DFT results

According to r²SCAN+rVV10, SnSi2CGe2 [P3m1] has a volume per atom of 18.2 Å³/atom.
According to DFT-PBEsol, TaSi3C4 [No. 156] has a theoretical density of 5.761 g/cc, a mean NN distance of 1.916 Å, a lattice parameter a of 3.145 Å, a c of 10.54 Å and an average of the 4 shortest interatomic distances from the Ta site of 2.061 Å.
In the lab, GaMn3N (Pm-3m) shows a volume of 11.85 Å³/atom (diffraction). According to DFT-PBEsol, GaMn3N [No. 221] has a volume per atom of 10.3 Å³/atom.
According to PW91, Au3Ba2Sb3O8 [No. 155] (at 2.5 GPa) has an electronic density of states near the Fermi level (within about 0.4 eV) of 0.364 states/eV per atom.
At the WC level, CuNaAs [No. 194] (remark: without LO-TO splitting) shows a highest-frequency Γ mode without LO–TO splitting of 263 cm⁻¹.
According to rev-vdW-DF2, Al4ScYN6 [No. 8] has a theoretical smallest direct gap of 2.682 eV.
At the vdW-DF-cx level, Ti3WO8 [No. 10] shows a volume per atom of 10.7 Å³/atom.
At the DFT-r2SCAN level, Hf2CSi [No. 59] (at 6 GPa) shows a first-shell Hf bond distance (max.) of 2.254 Å and a relative volume change of -3.526 %.
According to MACE-MPA-0+D3(BJ) (machine-learned potential), As4O3S3 [No. 5] has a G_H of 9.50 GPa, a Young's modulus E in the Hill approximation of 24.88 GPa and a Poisson's ratio (Hill) of 0.310.
At the DFT (LDA) level, SnC [No. 186] (+2% (0001) biaxial strain) shows an electron band mass of 0.08 m_e.
According to DFT-PBEsol, HfWTi3C5 [R3m] has an E_form of -0.81 eV per atom.
At the DFT (LDA) level, CdI2-type PtSe2 (+0.5% (0001) biaxial strain) shows an electronic density of states near the Fermi level (within about 0.2 eV) of 0.252 states/eV per atom and a mean Fermi velocity ⟨v_F⟩ of 4.902 10⁵ m/s.
According to PET-OMAD-S (machine-learned potential), ZrCoBi [F-43m] (+1.5% uniaxial strain along [110], other dimensions held) has a strain energy E_s of 2.811 meV/atom and a uniaxial stress (+ tensile, − compressive) of 3.040 GPa.
According to DFT-PBE, SnHf2SiO8 [No. 35] (+0.75% (010) biaxial strain) has a lattice parameter a of 6.665 Å, a b of 6.639 Å, a c of 6.266 Å, a theoretical density of 7.567 g/cc, a mean NN distance of 1.936 Å and a minimum first-shell distance around O of 1.845 Å.
At the DFT (LDA) level, Hg3Te2S [No. 164] (remark: doubtful: it includes the strain energy of another functional's geometry) shows an E_form of -0.08 eV per atom.
According to DFT-PBE, Zn2Pb3S3Se2 [No. 8] (lattice parameters set to Cd3Zn2S3Se2 values) has a theoretical energy gap of 0.59 eV.
According to DFT-PBEsol, ZnMg5O6 [No. 12] (-1.2% uniaxial deformation along [100]) has a harmonic mean of the directional hole effective masses of 1.701 m_e, a strain energy E_s of 1.148 meV/atom and a uniaxial stress (+ tensile, − compressive) of -3.119 GPa.
At the rev-vdW-DF2 level, BiZnPbCl [No. 187] (+1% (0001) biaxial strain) shows an electronic density of states near the Fermi level (within about 0.2 eV) of 0.274 states/eV per atom and an average in-plane stress (tensile positive) of 0.778 GPa.
According to DFT-PBE, Mg2KRbF6 [No. 225] has a static k value of 7.0.
At the r²SCAN+D3(BJ)-ATM level, vacancy-ordered double perovskite SnCs2I6 (+0.5% (110) biaxial strain) shows a theoretical smallest direct gap of 0.370 eV.
In the lab, unstrained SiO2 (C2/c) shows a volume of 17.22 Å³/atom (diffraction). At the DFT-PBE level, SiO2 [C2/c] (+1.5% uniaxial strain along [001]) shows a volume per atom of 15.9 Å³/atom.
At the WC level, RuNiGe2 [P4/mmm] (+1.5% biaxial strain in the (001) plane) shows a theoretical energy gap of 0.00 eV.
At the DFT-PBE level, a two-dimensional structure of GeSe (isotropic in-plane strain of +0.75%) (remark: without LO-TO splitting) shows a highest-frequency Γ mode without LO–TO splitting of 232 cm⁻¹.
According to SevenNet-0 (machine-learned potential), NaLiNb2S6 [R32] has an E_form of -0.84 eV per atom.